CdMoF₆ (P6₃/mmc)
functional: HSEsol
calculated band gap: 0.00 eV

C28H24N2O4S4 (P-1), at 1 GPa
functional: HSE06+D3(BJ)
calculated band gap: 1.61 eV

La4Y3AlO12 (P-1), +2.4% biaxial strain in the (100) plane, other dimensions held
functional: GW (G0W0@HSE06)
calculated band gap: 6.41 eV

Au₂Co₂TeO₆ (C2/m), (010) plane strained biaxially by +3%
functional: optB86b-vdW+SOC
calculated band gap: 0.00 eV

niobium(V) oxide (C2/m)
functional: HSE06
remark: doubtful: a label or description may not fit the structure that was computed
calculated band gap: 4.13 eV
measured: Nb2O5 (phase not stated): band gap 3.4 eV (approximate)

KAlSe₂ (I4/mcm)
functional: B3LYP
calculated band gap: 4.35 eV

tungsten disulphide (P6̄m2), external pressure of 2 GPa
functional: HSE06+D3
calculated band gap: 1.56 eV
measured: WS2 (P-6m2): optical gap 2.02 eV (film, 1 layer, photoluminescence band centre)

WMoS3Se, sheet, +1% uniaxial strain in its plane, at right angles to a shortest lattice vector
functional: mTASK
calculated band gap: 1.85 eV

PbOsF₆ (R3̄)
functional: HISS
remark: doubtful
calculated band gap: 3.11 eV

CdHg₂Te₃ (P3̄m1)
functional: HSE06
calculated band gap: 0.00 eV

TiSn₂S₄Se₂ (C2/m)
functional: HSE06
calculated band gap: 0.70 eV

MgHfNbC (P2/m)
functional: HSE06
calculated band gap: 0.00 eV

Pb₃MgO (Pm3̄m)
functional: HSEsol+SOC
calculated band gap: 0.00 eV

NaLiNb₂S₄ (P3̄m1)
functional: DD-r²SCANH
calculated band gap: 1.13 eV

Pt₅Ag (P6̄2m)
functional: HSE06
calculated band gap: 0.00 eV

O (Cmcm)
functional: HSE06+D3
calculated band gap: 2.27 eV

Y₃NiCd₂ (P3̄m1)
functional: rev-vdW-DF2
calculated band gap: 0.00 eV

Zn₅SeTe₄ (Cm)
functional: GW (G0W0@r²SCAN)
calculated band gap: 2.34 eV

cobalt phosphoselenide (P2₁/c)
functional: TPSS
remark: doubtful: the gap is so narrow that the bands may be crossed or inverted
calculated band gap: 0.07 eV

MgCdSTe (Amm2)
functional: LDA
calculated band gap: 0.00 eV

cyclododecasulfur (sulphur), (001) plane strained biaxially by -1.5%
functional: HSE06+D3(BJ)
calculated band gap: 3.14 eV
measured: unstrained S (Fddd): band gap 2.6 eV (300 K)

CaCr₂S₄ (P2/m), parallel magnetic moments
functional: AM05
remark: doubtful: the gap is so narrow that the bands may be crossed or inverted
calculated band gap: 0.11 eV

As3N5 (C2/c), on the lattice of P3N5
functional: HSE06
calculated band gap: 4.32 eV

Se (C2221)
functional: TASK
calculated band gap: 1.45 eV
measured: Se (hexagonal (grey, metallic), P3121): band gap 1.79 eV (300 K)

PtAlIn (P4/nmm)
functional: HSE12+SOC
calculated band gap: 0.00 eV

Cd₂SnS₂Te (I4/mmm)
functional: LDA
calculated band gap: 0.00 eV

C4H12I4N2 (P-1), at 3 GPa
functional: DD-r²SCANH
calculated band gap: 3.28 eV

cubic LaAlO3 (Pm-3m)
functional: HSE06
calculated band gap: 4.90 eV
measured: LaAlO3 (perovskite): band gap 5.6 eV (d-state bandgap)

LuTeF (Cmcm)
functional: rev-vdW-DF2
calculated band gap: 1.39 eV

θ-Al₂Cu, (100) plane strained biaxially by +1.2%
functional: BEEF-vdW
calculated band gap: 0.00 eV
measured: unstrained Al2Cu (Al2Cu type, I4/mcm): band gap 0 eV (a metal, no gap)

PtTaF6 (C2/m), -3.6% biaxial strain in the (100) plane
functional: r²SCAN+rVV10
calculated band gap: 0.00 eV

1T-Gd2CCl2 (P-3m1)
functional: r²SCAN+D3(BJ)
calculated band gap: 0.65 eV
measured: band gap 0.39 eV (layered trigonal MXene-type, powder, UV-vis-NIR diffuse reflectance)